We ran r²SCAN+SOC on Nb2TiSi2C5 in P3m1 and found that its average volume per atom is 12 Å³ per atom.
We ran AM05 on GaLaSe2 in P2_1 and found that its average volume per atom is 24 Å³ per atom.
When YHf2N3 in P-3m1 (+2% uniaxial strain along [0001]) is calculated with SevenNet-0 (machine-learned potential), the average volume per atom is 13 Å³ per atom.
We ran DFT (PBEsol) on ZnHg3PbTe5 in R3m and found that its average volume per atom is 35 Å³ per atom.
We ran rev-vdW-DF2 on Sr4As2ClBr in P2/m (+2% biaxial strain in the (100) plane) and found that its average volume per atom is 33 Å³ per atom.
As measured, unstrained TiPd3 (Pm-3m) has a volume of 13.94 Å³/atom (diffraction). We ran revTPSS on L12 TiPd3 in Pm-3m (+2% biaxial strain in the (001) plane) and found that its average volume per atom is 15 Å³ per atom.
When ordered Hf0.5Ti0.5Ir2Zn in P4/mmm is calculated with MS-B86bl, the average volume per atom is 15 Å³ per atom.
When ZrSn2S5Se in P3m1 is calculated with r²SCAN+rVV10, the average volume per atom is 24 Å³ per atom.
We ran r2SCAN meta-GGA on ScZrNi2 in P4/mmm and found that its average volume per atom is 16 Å³ per atom.
When LiNbPtZn in F-43m is calculated with SCAN, the average volume per atom is 14 Å³ per atom.
We ran MS-B86bl on Ge2C in I-4m2 and found that its average volume per atom is 15 Å³ per atom.
When CSi3 in Cmcm is calculated with GFN1-xTB (tight binding), the average volume per atom is 16 Å³ per atom.